Simulation summary

In experiments on Cs2AgBiBr6 (Fm-3m), the smallest direct gap is 2.5 eV (film, optical absorption). According to HSE06, Cs2AgBiBr6 (space group Fm-3m) (+0.5% biaxial strain in the (001) plane) has a calculated direct gap Eg,dir of 3.260 eV, a strain-induced change in total energy of 0.165 meV atom⁻¹ and an average in-plane stress (tensile positive) of 0.156 GPa. At the HSE06 level, rhombohedral Ag₂SrSnCl₆ (space group R3) shows an electron effective mass of 1.33 m_0. According to r²SCAN, orthorhombic Ta₂Al (space group Fmmm) (keeping the Mo₂Al lattice) has a λep of 0.607 and an electronic mean free path ℓ at room temperature of 5.046 nm. At the PBEsol level, cubic Al₄PN₃ (space group Pm3̄m) shows a calculated Eg of 0.66 eV. At the SOGGA level, monoclinic MgV₂Se₄ (space group C2/m) shows a density of states within about 0.2 eV of the Fermi energy of 0.470 states/eV per atom. According to vdW-DF3-opt1, rhombohedral Ge₂BiSbSe₅ (space group R3m) has an atomic volume of 25.5 A^3/atom. At the HSEsol level, cubic FeGaSi (space group F4̄3m) (keeping the FeGaGe lattice) (remark: doubtful: the cells may be in different spin or electronic states, so their differences needn't come from the stated change; without LO-TO splitting) shows an ω_max(Γ) of 315 cm⁻¹. According to r2SCAN+D4, MgCd2HgS2Se2 (space group Pm) has a formation energy referenced to the Pmm2 phases of Cd₃HgS₂Se₂ and Mg₃HgS₂Se₂ of 1.235 meV atom⁻¹. According to DSH, orthorhombic Ga₃AsN₂ (space group Cmc2₁) has a calculated direct gap Eg,dir of 2.472 eV. At the PBEsol level, LiBrF2 (space group P63/mmc) shows a min. optical phonon freq. at Γ (imag. as negative) of -67.93 cm⁻¹. At the AM05 level, tetragonal MgSc₂Pd₃ (space group P4/mmm) (P = 5 GPa) shows a calculated Eg of 0.00 eV. At the r2SCAN0 level, spinel MgSc2Se4 (space group Fd-3m) shows an atomic volume of 24.7 A^3/atom.